Computed values

Task: estimate the r²SCAN+rVV10 result for PbAl₂Ge₂O₈ in P2₁/c.
Answer: atomic volume 14.1 Å3/atom

Q: What does r²SCAN+rVV10 give for CaHfSb₂ in R-3m?
A: The atomic volume is 27.6 Å3/atom.

Task: estimate the r²SCAN+U result for KGdMo₂O₈ in P-1.
Answer: atomic volume 14.4 Å3/atom
Measurements on KGdMo2O8 (Pbcn) find a volume of 15.51 Å³/atom (293 K, diffraction).

Q: What does DFT (r2SCAN) give for RbY(SeO₄)₂ in I-4?
A: The atomic volume is 13.5 Å3/atom.

Task: estimate the DFT (r2SCAN) result for weberite-type Na₂ZnGaF₇.
Answer: atomic volume 12.4 Å3/atom

Q: What does DFT (r2SCAN) give for Cd₂₄Zn₇VO₃₂ in Cm?
A: The atomic volume is 15.1 Å3/atom.

Task: estimate the DFT (r2SCAN) result for Fe6Ge2B in P-62m.
Answer: atomic volume 11.4 Å3/atom

Q: What does rev-vdW-DF2 give for In3Te4 in R-3m?
A: The atomic volume is 31.1 Å3/atom.

Task: estimate the DFT (r2SCAN) result for TiNb₃S₆ in P6₃22.
Answer: atomic volume 18.2 Å3/atom

Q: What does hybrid DFT (HSE06) give for LaGd₇Ni₈O₁₆ in P-1?
A: The atomic volume is 16.3 Å3/atom.

Task: estimate the DFT (r2SCAN) result for Ba₄GaSbO₈ in Cmmm.
Answer: atomic volume 15.8 Å3/atom

Task: estimate the r²SCAN+U result for CaFeAsO₅ in P-1.
Answer: atomic volume 11.4 Å3/atom

Task: estimate the DFT (r2SCAN) result for Ni₆AlGe in Fm-3m.
Answer: atomic volume 11.0 Å3/atom

Task: estimate the DFT (r2SCAN) result for Ba2ZnO3 in C2/c.
Answer: atomic volume 17.4 Å3/atom
As measured, it has a volume of 17.36 Å³/atom (diffraction).

Task: estimate the DFT (r2SCAN) result for Cd₄ZnTe₅ in I-4.
Answer: atomic volume 33.7 Å3/atom

Task: estimate the r²SCAN+U result for LiNi₃AlO₅ in Cm.
Answer: atomic volume 8.7 Å3/atom